Compound, Space group, System, Functional, Remark, Result, experiment
tetragonal MoO2, -, -, vdW-DF, "doubtful: the run may have ended in a false, metastable or unconverged electronic or spin state", total magnetic moment per atom 0.00 μB per atom, -
BeCd3Te4, I-42m, -, GW (G0W0@HSE06), -, calculated Eg (direct) 2.373 eV, -
Tl2BiOF5, I4mm, -, LDA, -, orientationally averaged effective hole mass (harmonic average) 0.988 mₑ, -
Pd2Al, I4/mmm, -, r²SCAN, -, V/N 14.3 Å³/atom, -
delafossite PdCoO2, R-3m, (10-10)-plane biaxial strain: +0.8%, r²SCAN, -, lattice constant a 2.817 Å; length of lattice vector c 17.90 Å; crystallographic density Dx 7.935 g/cc; mean nearest-neighbor separation 1.923 Å; minimum first-shell distance around O 1.893 Å; longest O–X distance (X = first-shell neighbor) 2.015 Å, "unstrained PdCoO2 (3R delafossite, R-3m): a = 2.83, c = 17.73 Å (300 K)"
ordered Sn0.5Ge0.5, P-3m1, -, GFN1-xTB (tight binding), -, V/N 28.5 Å³/atom, -
La2Y3LiS8, P1, -, GGA-PBEsol, -, bulk modulus B0 75 GPa, -
CuYGe, P63mc, -, HISS, -, V/N 19.1 Å³/atom, -
BSeF, Amm2, -, PET-MAD-S 1.6+D3(BJ) (machine-learned potential), without LO-TO splitting, maximum zone-center phonon frequency (no LO-TO splitting) 1334 cm^-1, -
anti-ThCr2Si2-type La2BiO2, -, (001)-plane biaxial strain: +1.6%, revTPSS, -, density of states within about 0.2 eV of the Fermi energy 0.164 states/eV per atom, -
LaCo2SnSi, I4mm, -, r²SCAN, -, formation enthalpy -0.44 eV atom⁻¹, -
rhombohedral KNbO3, R3m, -, GGA-PBEsol, without LO-TO splitting, maximum zone-center phonon frequency (no LO-TO splitting) 568 cm^-1, highest zone-centre phonon = 600 cm⁻¹ (A1(TO) frequency)
Cs3RbCa4As2Sb2, I4mm, -, r²SCAN, -, static dielectric constant ε0 11.2, -
CaLaAsTe, R3m, -, r²SCAN+D3(BJ), -, lowest ω_opt(Γ) (< 0 if imaginary) 94.38 cm^-1; mean electronic dielectric constant ε∞ 8.639; directionally averaged long-wavelength refractive index 2.939, -
Mg3HfPd4, P4/mmm, -, HSE06, -, V/N 16.7 Å³/atom, -
Mg2PdO4, Cmmm, -, vdW-DF3-opt1, -, V/N 10.9 Å³/atom, -
tetragonal SrHfO3, -, (100)-plane biaxial strain: +4.5%, r²SCAN, without LO-TO splitting, maximum zone-center phonon frequency (no LO-TO splitting) 771 cm^-1, -
CuZnGa, P-62m, -, PET-OMat-S (machine-learned potential), -, elastic constant C44 12.62 GPa; νH 0.378, -
Pd2Cd5Ag, Cmmm, -, GGA-PBEsol, -, density of states within about 0.2 eV of the Fermi energy 0.317 states/eV per atom, -
V2Sn, I4/mmm, pressurized to 3 GPa, MACE-MPA-0 (machine-learned potential), -, V/N 15.7 Å³/atom, -
SrNb2O6, C2/m, -, GGA-PBEsol, -, directionally averaged long-wavelength refractive index 2.043, -
Hf3Se4Te2, C2/m, (100)-plane biaxial strain: -1.5%, r²SCAN+D3(BJ), -, lowest ω_opt(Γ) (< 0 if imaginary) 51.84 cm^-1, -
Cd2PbS2Te, P3m1, lattice parameters set to Cd2HgS2Te values, GGA-PBEsol, without LO-TO splitting, maximum zone-center phonon frequency (no LO-TO splitting) 314 cm^-1, -
Mg3ZnSi2O8, Cm, -, HSE06, -, maximum phonon frequency at Γ (simulation cell) 890.0 cm^-1, -
Ag2Cu2TiTe4, I-42m, +1.5% biaxial (001) strain at constant perpendicular cell length, HSE06, -, calculated electronic band gap 1.65 eV, -
AgCuAl6, P4/mmm, -, MACE-MPA-0 (machine-learned potential), without LO-TO splitting, maximum zone-center phonon frequency (no LO-TO splitting) 286 cm^-1, -
CoPdNi4, P3m1, -, r²SCAN, without LO-TO splitting, maximum zone-center phonon frequency (no LO-TO splitting) 287 cm^-1, -
InGa3PAs3, R3m, uniaxial [1-100] strain of +2%, HSE06, -, calculated electronic band gap 0.74 eV, -
Zr4SbC2As, P-6m2, -, GGA-PBEsol, -, Hill shear modulus 80.84 GPa; E_VRH 206.9 GPa; elastic constant C11 227.6 GPa; elastic constant C12 114.3 GPa; elastic constant C13 115.1 GPa; elastic constant C33 269.7 GPa, -
IrPt2, P-3m1, -, SevenNet-0 (machine-learned potential), without LO-TO splitting, maximum zone-center phonon frequency (no LO-TO splitting) 156 cm^-1, -
Ta5WN6, P-6, -, PET-OMAD-S (machine-learned potential), -, "elastic constant C44 201.7 GPa; νH 0.262; longitudinal wave speed cL in a polycrystal 6.091 km s⁻¹; speed of sound (shear waves, polycrystal) 3.462 km s⁻¹; ΘD (elastic) 513.2 K", -
Cs2TiBr5I, I4mm, -, GGA-PBEsol, doubtful, static dielectric constant ε0 8.9, -